Calculated properties

DFT (r2SCAN) gives V₂SeS₃ (space group C2/m) a magnetic transition temperature (MFA) of 610 K, an asymptotic Curie temperature of 598 K and a magnon bandwidth of 467 meV. r²SCAN+rVV10 gives K₂PbCeS₄ (space group P2/m) a m_e* of 19.00 m0. DFT (r2SCAN) predicts that Y₆Co₂Pt (space group Immm) has a mean atoms-in-molecules (AIM) basin volume for Y of 20.5 Å^3, a mean atoms-in-molecules (AIM) basin volume for Co of 26.3 Å^3 and a mean atoms-in-molecules (AIM) basin volume for Pt of 40.6 Å^3. DFT (r2SCAN) gives Sr3Al2Sn3 (space group Cmcm) an ε_2 at 3 eV excluding the intraband (Drude) term of 19 and an ε_2 at 5 eV excluding the intraband (Drude) term of 5.1. DFT (r2SCAN) predicts that Sr₅Pt₂In (space group I4/mcm) has a hyperbolic window width of 0.00 eV and a ⟨ε_2^inter⟩ (800–2500 nm) of 26. DFT (r2SCAN) predicts that Pd3Zn10 (space group Cm) has a Pd 4d partial density of states at the Fermi level per eV per Pd atom of 0.17 and a Zn 3d partial density of states at the Fermi level per eV per Zn atom of 0.005. DFT (r2SCAN) predicts that La₂Rh₃Ir₂B₄ (space group Fmmm) has an ε_2 at 3 eV excluding the intraband (Drude) term of 12 and an ε_2 at 5 eV excluding the intraband (Drude) term of 9.9. DFT (r2SCAN) gives YCd3 (space group Fm-3m) a R(450 nm) of 58 %, a R(550 nm) of 58 %, a R(633 nm) of 62 % and a R(650 nm) of 62 %. As measured, C4H7NO4 (C2/c) has a volume of 8.40 Å³/atom (293 K, diffraction). r²SCAN+rVV10 predicts that C₄H₇NO₄ (space group C2/c) has an atomic volume of 8 Å3/atom. DFT (r2SCAN) predicts that KBa₂NpO₅ (space group Immm) has a closest Np–O contact distance of 2.13 angstrom, a closest Ba–O contact distance of 2.59 angstrom and a closest K–O contact distance of 3.24 angstrom. DFT (r2SCAN) predicts that Na₂LaPuS₄ (space group P2/m) has a magnetization M of 0.6 Bohr magnetons per atom. r²SCAN+rVV10 predicts that La₃Sb₂As (space group Immm) has an average net Bader charge per La atom of 1.62 e, an average net Bader charge per Sb atom of -1.58 e and an average net Bader charge per As atom of -1.70 e.